Simulation summary

Q: What does WC give for Pd [Fm-3m]?
A: The volume is 14.7 Å³/atom.
When it is measured, the volume is 14.71 Å³/atom (diffraction).